- Cu1 Sn1, (10-10) thin film, around 7 angstroms thick, outermost tin swapped out for aluminum: r2SCAN work function 4.3 eV
- Al2SiO5 [Cmcm]: LDA volume 9 Å³/atom; vs observed: Al2SiO5 (P-1): volume 9.13 Å³/atom (diffraction)
- B2 Ba2 Ca1 O6 [C2/m]: PBEsol volume 14 Å³/atom; vs observed: volume 13.76 Å³/atom (diffraction)
- Sn2S3Se [C2/m], sheet, 1 layer: r2SCAN+D3(BJ) cleavage energy 0.3 J/m2
- Ag2O (silver(I) oxide) [P4_2/nnm], H substituting for O, (001)-oriented, in-plane biaxial strain of -1.6%, 1 of 8 sites doped: PBE theoretical widest gap near the Fermi level 0.561 eV, theoretical gap between filled and empty levels 0.000 eV; vs observed: undoped Ag2O (Pn-3m): band gap 1.2 eV
- SiGe [Cm], As substituting for Ge (next to 1 Ge and 3 Si), 1 in 18: r2SCAN lattice constant a 13.01 Å, lattice constant b 3.918 Å, lattice constant c 5.557 Å, mean distance from the doped site to its 4 nearest neighbours 2.454 Å, change in volume per atom -0.166 %
- La3 Mg1 [Pm-3m], (111) surface plane, 11.6-Å-thick slab: PBEsol density of states within about 0.2 eV of the Fermi level 1.440 states/eV per atom
- ordered NbAs0.75P0.25 [C2]: PBE lattice constant a 10.90 Å, lattice constant b 11.68 Å, lattice constant c 9.734 Å
- F1 Hf1 N1 [Pmn2_1], (100) surface plane, 6.6-Å-thick slab: PBE mean distance to the nearest neighbour 2.002 Å, distance between the film's outermost nuclei 5.235 Å, shortest distance between two atoms 1.951 Å
- Mn3 Sn1 [P6_3/mmc], (0001) surface plane, 6.5-Å-thick slab: PBE surface energy 1.6 J/m2
- B27 titanium monosilicide, (001) surface plane, 5.0-Å-thick slab: PBEsol surface energy 2.6 J/m2
- α-tungsten disilicide, neutral W vacancy, 27-site supercell, μ_W at the W-rich limit: PBEsol defect formation energy 3.4 eV
- B2 Co1 Ni1 [Amm2], (010) surface plane, 8.8-Å-thick slab: LDA work function 5.1 eV
- Mn2 Ni1 Zn1 [P4/mmm], (110) surface plane, 6.1-Å-thick slab: PBEsol surface energy 1.8 J/m2
- Hf1 N2 V1 [P-6m2], neutral Hf self-interstitial, 32-atom supercell, elemental reference states: MACE-MPA-0 (machine-learned potential) defect formation energy 2.8 eV
- Bi1 Pt2 Sb1 Y2 [R3m]: PBE lowest optical phonon at the zone centre (negative if imaginary) 61.81 cm⁻¹
- Al1 In5 N6 [P3m1], As substituting for N (site 1 of 6), 1 of 18 replaced: PBE substitution energy 1.1 eV
- Al4 Cu1 Ru1 [P4/mmm]: PBE lattice constant a 4.313 Å, lattice constant c 5.432 Å
- ordered InTe0.75S0.25 [Pm]: PBE+D3(BJ) (remark: doubtful: the gap is so narrow that the bands may be inverted) hole mass (harmonic mean over directions) 0.182 m_e
- Hf1 N1 Ti1 [Pmn2_1], (100) surface plane, 4.7-Å-thick slab: PBE surface energy 2.3 J/m2
- InAlSeTe [P3m1]: rev-vdW-DF2 theoretical smallest direct gap 0.339 eV
- Mg1 O3 Zn2 [C2/m], neutral O vacancy (site 2 of 4), 24-atom supercell, elemental reference states: WC defect formation energy 5.2 eV
- rock-salt calcium telluride, (001) surface plane, 12.6-Å-thick slab: HSE06 ionization energy 5.1 eV
- P (phosphorus), freestanding sheet, biaxial strain ε_∥ = +0.8%: PBE ionization energy 5.1 eV